CdZnSe2 (P3m1) by DFT (PBEsol) => average volume per atom 25.1 A^3/atom
ordered InP0.75As0.25 (P1, no. 1), lead-for-indium substitution (site 1 of 4), substituted fraction x = 1/16 by DFT (PBEsol) => a-axis lattice constant 4.208 Å, cell length b 7.303 Å, unit cell dimension c 7.303 Å, average bond length at the dopant site (4 nearest neighbors) 2.718 Å, relative variation of the volume per atom 1.602 %
β-tin silicon (I4_1/amd, no. 141) by WC => N(E) within ~0.2 eV of EF 0.362 states/eV per atom, ⟨vF⟩ 12.46 10⁵ m/s
Na2Ti2Sb2O (I4/mmm) by rSCAN => N(E) within ~0.4 eV of EF 0.444 states/eV per atom
TiGe3As4O2 (P1, no. 1) by DFT (PBE) => average volume per atom 22.9 A^3/atom
bcc iron (Im-3m, no. 229), (001)-oriented surface, 9.8 Å thick layer by DFT (PBEsol) => surface energy σ 3.04 J/m2 [measured: Fe (Im-3m): mean surface energy 2.1 J/m² (generally measured just below the melting point)]
CaCu5-type LaCu5, neutral native copper interstitial, in the lanthanum-rich limit, using a cell of 36 atoms by PET-OMAD-S (machine-learned potential) => formation enthalpy 0.71 eV
Al2NP (P3m1), (11-20) surface, 6.9 Å film by DFT-LDA => surface energy σ 0.57 J/m2
yttrium antimonide (Immm, no. 71) by MACE-MPA-0 (machine-learned potential) => average volume per atom 30.1 A^3/atom [measured: YSb (Fm-3m): volume 29.28 Å³/atom (diffraction)]
CdI2-type platinum diselenide, two-dimensional structure, 3 layers thick by MS2 => ionization potential (IP) 4.76 eV
Bi3Sb3Se2STe6 (Cm, no. 8) by DFT-LDA => ΔHf -0.26 eV/atom
ilmenite-type magnesium metasilicate, (11-20)-oriented surface, 4.8 Å thick layer by MACE-MPA-0 (machine-learned potential) => surface energy σ 1.14 J/m2
L10 NiFe (P4/mmm), (110) surface, 5.3 Å film by DFT (PBEsol) (remark: doubtful: the k-mesh, or the interpolation on it, may be too coarse) => N(E) within ~0.2 eV of EF 1.012 states/eV per atom, spin polarization around the Fermi energy -66.98 %
CuCr2S4 (I41/amd) by DFT (PBEsol) => N(E) within ~0.4 eV of EF 0.404 states/eV per atom, spin polarization around the Fermi energy 79.40 %, maximum local spin moment 2.411 Bohr magnetons
antifluorite Mg2Ge (Fm-3m), neutral Ge vacancy, 24-atom cell by DFT (PBEsol) (remark: doubtful: the moment doesn't fit the electron count, so bands are partly filled on this k-mesh) => M_tot per cell 0.814 Bohr magnetons, maximum local spin moment 0.014 Bohr magnetons
CoFe (Cmmm, no. 65), (010)-oriented surface, 8.1 Å thick layer by DFT (PBE) => E_vac − EF 4.86 eV
In3Ga2P2As3 (R3m, no. 160), (11-20)-oriented surface, 4.1 Å thick layer by DFT-LDA => CBM depth below vacuum 3.73 eV
indium phosphide, (110)-oriented surface, 16.8 Å thick layer by HSE06@PBE => CBM depth below vacuum 4.12 eV [measured: electron affinity 4.4 eV ((110) face, derived from the photoelectric threshold)]
ordered ZnS0.8Se0.2 (Cm, no. 8) by PET-OMAD-S (machine-learned potential) (remark: without LO-TO splitting) => highest optical phonon frequency at Γ 329 cm^-1
rocksalt tin arsenide (Fm-3m, no. 225), (110)-oriented surface, 8.1 Å thick layer by DFT (PBEsol) (remark: doubtful) => N(E) within ~0.2 eV of EF 0.550 states/eV per atom
corundum-type lutetium sulfide, (0001)-oriented surface, 12.0 Å thick layer by DFT (PBEsol) => nearest-neighbor distance averaged over all atoms 2.597 Å, slab thickness d between the centres of the outermost atoms 9.169 Å, minimum atomic pair distance r_min 2.538 Å
Si3C (Imm2, no. 44), (110)-oriented surface, 9.7 Å thick layer by DFT-LDA => N(E) within ~0.2 eV of EF 0.161 states/eV per atom
InBP2 (R3m, no. 160) by DFT (PBE) => average volume per atom 18.5 A^3/atom
ZrSi2 (Cmcm), (001) surface, 7.3 Å film by DFT (PBEsol) => nearest-neighbor distance averaged over all atoms 2.512 Å, slab thickness d between the centres of the outermost atoms 5.701 Å, minimum atomic pair distance r_min 2.382 Å
Cd3HgS2Se2 (Cm, no. 8), (010)-oriented surface, 6.5 Å thick layer by PBE+D3 => ionization potential (IP) 5.84 eV
Ti3NbN4 (R-3m), (11-20) surface, 4.5 Å film by DFT-LDA => N(E) within ~0.2 eV of EF 0.644 states/eV per atom
Y4CdAs4S (R3m, no. 160), (11-20)-oriented surface, 4.5 Å thick layer by DFT (PBE) => surface energy σ 0.17 J/m2
La2ScInO6 (P21/c) by DFT (PBEsol) => ΔHf -3.09 eV/atom
β-CdH2O2 by optB88-vdW => direction-averaged hole mass mh (harmonic mean) 1.211 m_e
CdMnTe2 (P3m1, no. 156) by HSE06 hybrid DFT (remark: not the ground state) => net spin moment 1.25 μB/atom
graphite (carbon) (P6_3/mmc, no. 194), neutral monovacancy (site 2 of 2), cell size N_atoms = 36 by rVV10 (remark: doubtful: the moment doesn't fit the electron count, so bands are partly filled on this k-mesh) => M_tot per cell 1.578 Bohr magnetons, maximum local spin moment 0.163 Bohr magnetons
RhMnS4 (P2_1/c, no. 14), (010)-oriented surface, 5.5 Å thick layer by vdW-DF-C09 => E_vac − EF 4.94 eV